| crystal | symmetry | system | observed | functional | remark | result |
|---|---|---|---|---|---|---|
| SnP | I4mm | - | - | OFR2 | - | mean density of states in a window of roughly ±0.2 eV centred on EF 0.249 states/eV per atom; mean magnitude of the group velocity on the Fermi surface 13.43 10⁵ m/s |
| 1T-CrSe₂ | - | - | - | DFT (r2SCAN) | - | mean density of states in a window of roughly ±0.2 eV centred on EF 0.498 states/eV per atom; mean magnitude of the group velocity on the Fermi surface 4.644 10⁵ m/s; spin polarization near the Fermi level 52.69 %; largest on-site spin moment 2.762 μB |
| NiCu₂Sn₂ | No. 187 | - | - | MS-PBEl | - | mean density of states in a window of roughly ±0.2 eV centred on EF 0.250 states/eV per atom |
| TiRu₂CN₂ | No. 8 | - | - | DFT (r2SCAN) | - | mean density of states in a window of roughly ±0.2 eV centred on EF 0.468 states/eV per atom |
| MoPd₃ | No. 166 | - | - | DFT (PBEsol) | - | mean density of states in a window of roughly ±0.2 eV centred on EF 0.999 states/eV per atom; mean magnitude of the group velocity on the Fermi surface 4.019 10⁵ m/s |
| SrCa₄Mg | No. 123 | - | - | WC | - | mean density of states in a window of roughly ±0.2 eV centred on EF 1.167 states/eV per atom |
| Cd₄LaY | No. 216 | in the Mg₄LaY lattice | - | HSE03 | - | mean density of states in a window of roughly ±0.2 eV centred on EF 0.720 states/eV per atom |
| Y₃ScO | No. 221 | - | - | MS2 | - | mean density of states in a window of roughly ±0.2 eV centred on EF 1.311 states/eV per atom |
| Ag2CuAl3 | Pm | - | - | r2SCAN+D3(BJ)-ATM | - | mean density of states in a window of roughly ±0.2 eV centred on EF 0.291 states/eV per atom |
| AuPb | No. 11 | - | - | DFT (PBEsol) | - | mean density of states in a window of roughly ±0.2 eV centred on EF 0.411 states/eV per atom; G_VRH 14.41 GPa; polycrystalline Young's modulus (Hill) 40.67 GPa; isotropic Poisson ratio (VRH) 0.411; aggregate compressional wave velocity VP 2.579 km/s; isotropic aggregate VS 1.003 km/s |
| Pd₃In | No. 221 | ε_[110] = +1.6%, uniaxial | - | mBEEF | - | mean density of states in a window of roughly ±0.2 eV centred on EF 0.776 states/eV per atom; mean magnitude of the group velocity on the Fermi surface 3.741 10⁵ m/s; E_strain 0.576 meV atom⁻¹; uniaxial stress (+ tensile, − compressive) 1.436 GPa |
| Ga₂Se₂Te | No. 166 | - | - | DFT-LDA | - | mean density of states in a window of roughly ±0.2 eV centred on EF 0.296 states/eV per atom |
| MgIr₃ | No. 44 | under biaxial strain of -1.5% in the (001) plane | - | WC | - | mean density of states in a window of roughly ±0.2 eV centred on EF 0.463 states/eV per atom; mean magnitude of the group velocity on the Fermi surface 5.629 10⁵ m/s |
| A15 Nb₃Ge | - | - | - | hybrid DFT (HSE06) | - | mean density of states in a window of roughly ±0.2 eV centred on EF 1.154 states/eV per atom |
| KNaGa₂Si₂ | No. 99 | - | - | DFT (r2SCAN) | doubtful | mean density of states in a window of roughly ±0.2 eV centred on EF 0.125 states/eV per atom |
| AgLaYAl | No. 216 | - | - | DFT (PBEsol) | - | mean density of states in a window of roughly ±0.2 eV centred on EF 1.095 states/eV per atom; mean magnitude of the group velocity on the Fermi surface 1.992 10⁵ m/s; G_VRH 20.77 GPa; polycrystalline Young's modulus (Hill) 55.98 GPa; elastic constant C11 75.66 GPa; elastic constant C12 54.01 GPa |
| Cu₅Sn | No. 155 | - | - | DFT (r2SCAN) | - | mean density of states in a window of roughly ±0.2 eV centred on EF 0.275 states/eV per atom |
| HfZrN2 | P63/mmc | - | - | DFT (r2SCAN) | - | mean density of states in a window of roughly ±0.2 eV centred on EF 0.071 states/eV per atom |
| Cu₂InGa | No. 123 | in the Ir₂InGa lattice | - | hybrid DFT (HSE06) | - | mean density of states in a window of roughly ±0.2 eV centred on EF 0.255 states/eV per atom; mean magnitude of the group velocity on the Fermi surface 11.71 10⁵ m/s |
| CaIrCu | No. 74 | - | - | LAK | - | mean density of states in a window of roughly ±0.2 eV centred on EF 0.746 states/eV per atom |
| NiAuCu₂ | No. 160 | - | - | HISS | - | mean density of states in a window of roughly ±0.2 eV centred on EF 0.278 states/eV per atom; spin polarization near the Fermi level -18.99 %; largest on-site spin moment 1.214 μB |
| Hf3Si2 | P4/mbm | - | - | LAK | - | mean density of states in a window of roughly ±0.2 eV centred on EF 0.553 states/eV per atom |
| LuSc₂S₃ | No. 164 | - | - | DFT-LDA | - | mean density of states in a window of roughly ±0.2 eV centred on EF 0.450 states/eV per atom |
| Y₃Au₂In | No. 123 | +2% biaxial (100) strain at constant perpendicular cell length | - | WC | - | mean density of states in a window of roughly ±0.2 eV centred on EF 0.696 states/eV per atom; E_strain 10.78 meV atom⁻¹; mean biaxial stress (tension positive) 3.387 GPa |
| CaCuO₂ | No. 123 | +2% strain along [100], no Poisson relaxation | - | hybrid DFT (HSE06) | - | mean density of states in a window of roughly ±0.2 eV centred on EF 0.143 states/eV per atom; E_strain 4.054 meV atom⁻¹; uniaxial stress (+ tensile, − compressive) 5.380 GPa |
| Ti₆InGe | No. 187 | - | - | HISS | - | mean density of states in a window of roughly ±0.2 eV centred on EF 0.434 states/eV per atom |
| TiW2Pt | Ama2 | - | - | DFT-LDA | - | mean density of states in a window of roughly ±0.2 eV centred on EF 0.946 states/eV per atom |
| W | Im-3m | +2.25% uniaxial strain along [110] | W (Im-3m): product of resistivity and mean free path 10.1 10⁻¹⁶ Ω m² (film, by Fuchs' model, Fuchs-Sondheimer fit of resistivity against thickness); unstrained W (Im-3m): plasma energy 6.4 eV | DFT (r2SCAN) | - | mean density of states in a window of roughly ±0.2 eV centred on EF 0.404 states/eV per atom; mean magnitude of the group velocity on the Fermi surface 8.461 10⁵ m/s; ħω_p (directional average) 7.405 eV; direction-averaged resistivity scaling figure of merit (ρ0λ) 9.092 10⁻¹⁶ Ω m²; uniaxial stress (+ tensile, − compressive) 7.981 GPa |
| TaB | No. 63 | ε_[001] = -0.75%, uniaxial | - | DFT (r2SCAN) | - | mean density of states in a window of roughly ±0.2 eV centred on EF 0.204 states/eV per atom; mean magnitude of the group velocity on the Fermi surface 6.763 10⁵ m/s; E_strain 1.023 meV atom⁻¹; uniaxial stress (+ tensile, − compressive) -3.756 GPa |
| inverse Heusler Fe₂NiGa | - | in the Fe₂NiSi lattice | - | optB88-vdW | - | mean density of states in a window of roughly ±0.2 eV centred on EF 0.587 states/eV per atom; mean magnitude of the group velocity on the Fermi surface 3.471 10⁵ m/s; spin polarization near the Fermi level -16.03 %; largest on-site spin moment 2.527 μB |
| SrGa₂Bi | No. 123 | - | - | hybrid DFT (HSE06) | - | mean density of states in a window of roughly ±0.2 eV centred on EF 0.453 states/eV per atom |
| V₂GaC | No. 166 | - | - | OFR2 | - | mean density of states in a window of roughly ±0.2 eV centred on EF 0.626 states/eV per atom; mean magnitude of the group velocity on the Fermi surface 3.162 10⁵ m/s |